Computed values

When Al2WO6 [P-31m] (temperature: 300, grain: 20, mass of: W, mass: 27.0) is calculated with Boltzmann equation in r2SCAN, with W's mass set to 27, the share of the lattice thermal conductivity that is tunnelling between modes at 300 K by the Boltzmann equation in r2SCAN, with one element's mass changed is 2.04 %, the share of the heat-carrying phonons' scattering that is by four-phonon collisions at 300 K by the Boltzmann equation in r2SCAN, with one element's mass changed is 3.7 %, the free path beyond which half of the heat is carried at 300 K by the Boltzmann equation in r2SCAN, with one element's mass changed is 35.5 nm, the lattice thermal conductivity along a at 300 K by the Boltzmann equation in r2SCAN, with one element's mass changed is 29.63 W/(m K), the lattice thermal conductivity along b at 300 K by the Boltzmann equation in r2SCAN, with one element's mass changed is 29.63 W/(m K) and the lattice thermal conductivity along c at 300 K by the Boltzmann equation in r2SCAN, with one element's mass changed is 34.53 W/(m K).
We ran r2SCAN with independent particles and G0W0's gap, where absorption reaches 1 per μm on orthorhombic Mg$_{6}$NbO$_{8}$ [Pmma] (gap: G0W0, wavelength: 589, thickness: 500) (remark: by direct transitions alone, 0.29 eV above the indirect gap) and found that its photon energy at which absorption reaches 1 per μm is 2.81 eV.
When orthorhombic Sr$_{3}$AgHBrF$_{3}$ [Imm2] is calculated with DFT-r2SCAN, the bulk modulus is 29 GPa.
We ran DFT-r2SCAN on orthorhombic YGaSi [Cmcm] and found that its shear modulus is 51 GPa and its Young's modulus is 128 GPa.
We ran r2SCAN+U on tetragonal NbMoO$_{4}$ [I4$_{1}$md] and found that its bulk modulus is 215 GPa.
We ran r2SCAN+U on orthorhombic Ba$_{8}$Sr$_{2}$Mg$_{2}$Ga$_{2}$OsTa$_{2}$W$_{3}$O$_{30}$ [Immm] and found that its shear modulus is 87 GPa and its Young's modulus is 220 GPa.
We ran r2SCAN, with HSE06's ε∞ on trigonal SrRu$_{2}$O$_{6}$ [P$\bar{3}$1m] and found that its static dielectric constant is 18.
We ran DFT-r2SCAN on a (102)-oriented surface of tetragonal CaPt$_{2}$Al$_{2}$ [I4/mmm] and found that its surface energy is 1.3 J/m².
We ran r2SCAN+U on orthorhombic WOF$_{3}$ [P2$_{1}$2$_{1}$2$_{1}$] and found that its net magnetic moment is 0.0 μB per atom.
When BiVO4 (pucherite, Pbcn) is measured, the density is 6.57 g/cm³ (calculated from X-ray cell). When tetragonal scheelite bismuth vanadium tetraoxide [I4$_{1}$/a] is calculated with r2SCAN+rVV10, the density is 7.12 g/cm³, the energy above competing phases is -77 meV/atom and the cohesive energy is 5.30 eV/atom.
When monoclinic strontium nickelate [C2/m] (temperature: 300) is calculated with Boltzmann equation in PET-MAD, on a structure that the potential relaxed and DFT didn't, the share of the lattice thermal conductivity that is tunnelling between modes at 300 K by the Boltzmann equation in a learned potential is 19.74 %, the share of the heat-carrying phonons' scattering that is by four-phonon collisions at 300 K by the Boltzmann equation in a learned potential is 12.1 %, the free path beyond which half of the heat is carried at 300 K by the Boltzmann equation in a learned potential is 11.9 nm, the lattice thermal conductivity along a at 300 K by the Boltzmann equation in a learned potential is 1.78 W/(m K), the lattice thermal conductivity along b at 300 K by the Boltzmann equation in a learned potential is 2.16 W/(m K) and the lattice thermal conductivity along c at 300 K by the Boltzmann equation in a learned potential is 3.15 W/(m K).
We ran r2SCAN+rVV10 on monoclinic titanium triselenide [P2$_{1}$/m] and found that its volume is 22 Å³ per atom.
We ran DFT-r2SCAN on the (0001) surface of BaMgPt2O6 [P63/mcm] and found that its surface energy is 0.8 J/m².
We ran r2SCAN+rVV10 on As4S4 [I-42m] and found that its shear modulus is 6 GPa and its Young's modulus is 15 GPa.
We ran the Bethe-Salpeter equation (on r2SCAN's bands) on monoclinic CsRb$_{3}$Mg$_{2}$I$_{8}$ [Pm] and found that its binding energy of the lowest singlet exciton by the Bethe-Salpeter equation is 0.536 eV, its height of the first bright exciton above the lowest singlet is 0.000 meV, its separation of the lowest singlet from the first that isn't dark is 0.000 meV, its total oscillator strength of the first bright exciton is 0.92 per nm³, its best-polarised oscillator strength of the first bright exciton is 2.8 per nm³ and its height of the lowest singlet exciton above the lowest triplet is 116.0 meV.
We ran DFT (LDA) on monoclinic Ba$_{4}$PbBi$_{5}$ [C2/m] and found that its repulsion by spin fluctuations μₛ is 0.08.
Experimentally, GeO2 (P42/mnm) has a volume of 9.26 Å³/atom (diffraction). We ran DFT-HSE06 on beta-cristobalite-type germanium(IV) oxide [I$\bar{4}$2d] and found that its volume is 17 Å³ per atom.
We ran DFT-r2SCAN on orthorhombic VB$_{4}$ [Immm] and found that its net magnetic moment is 0.0 μB per atom.
We ran Boltzmann equation in r2SCAN+rVV10 on tetragonal ordered Hg$_{0.5}$Cd$_{0.5}$S [P$\bar{4}$m2] (temperature: 300) and found that its mean lattice thermal conductivity at 300 K by the Boltzmann equation in r2SCAN is 0.97 W/(m K), its lattice thermal conductivity in its worst direction at 300 K by the Boltzmann equation in r2SCAN is 0.63 W/(m K), its ratio of the best direction's lattice thermal conductivity to the worst's at 300 K by the Boltzmann equation in r2SCAN is 1.80, its mean width of the phonons, as a share of their frequency, in r2SCAN with dispersion forces at 300 K is 6.0 % and its share of the lattice thermal conductivity that is tunnelling between modes at 300 K by the Boltzmann equation in r2SCAN is 11.27 %.
Experimentally, VO2 (P21/c) has a volume of 9.79 Å³/atom (diffraction). We ran r2SCAN+U on vanadium(IV) oxide(M1) [P2$_{1}$/c] (NSP calculation) and found that its volume is 10 Å³ per atom.
In the lab, PdGeS3 (monoclinic) shows a density of 4.298 g/cm³ (X-ray density). We ran rev-vdW-DF2 on monoclinic PdGeS$_{3}$ [C2/m] and found that its density is 4.24 g/cm³ and its energy above competing phases is -5 meV/atom.
When ZnGaPS [Pmm2] is calculated with DFT-r2SCAN, the bulk modulus is 79 GPa.
We ran DFT-HSE06 on K6NiC8 [I4/mmm] and found that its theoretical band gap is 3.3 eV.
We ran r2SCAN+rVV10 on a (100)-oriented surface of monoclinic diarsenic tritelluride and found that its ionization potential is 4.9 eV.
We ran DFT-r2SCAN on rhombohedral CaY$_{4}$ReIr$_{2}$AlH$_{24}$ [R3m] and found that its volume is 10 Å³ per atom.
When MoAl2As2S2 [R3m] is calculated with DFT-r2SCAN, the static dielectric constant is 12.
When a (130)-oriented surface of orthorhombic ScIrAl [Cmcm] is calculated with DFT-r2SCAN, the surface energy is 1.6 J/m².
We ran Meep, on r2SCAN with the gap of VASP's r2SCAN on trigonal MgPdF$_{6}$ [P312] (gap: own, wavelength: 250, period: 100, width: 30, height: 150) and found that its wire-grid extinction ratio at 250 nm is 16.5 dB and its wire-grid transmittance at 250 nm is 56 %.
When monoclinic LiNdTe$_{5}$Se [P2$_{1}$/m] is calculated with DFT-r2SCAN, the plasma frequency along a is 5.50 eV, the plasma frequency along b is 5.14 eV, the plasma frequency along c is 0.31 eV and the mean plasma frequency within the layers in r2SCAN is 5.33 eV.
We ran DFT-r2SCAN on orthorhombic Ca$_{2}$AgAuO$_{4}$ [Cmce] and found that its theoretical least direct gap is 1.30 eV.
When monoclinic Bi$_{2}$In$_{3}$O$_{8}$ [C2/m] is calculated with DFT-r2SCAN, the formation energy is -1.5 eV per atom.
We ran r2SCAN+rVV10 on monoclinic NaW$_{3}$Te$_{3}$ [C2/m] and found that its shear modulus is 15 GPa and its Young's modulus is 39 GPa.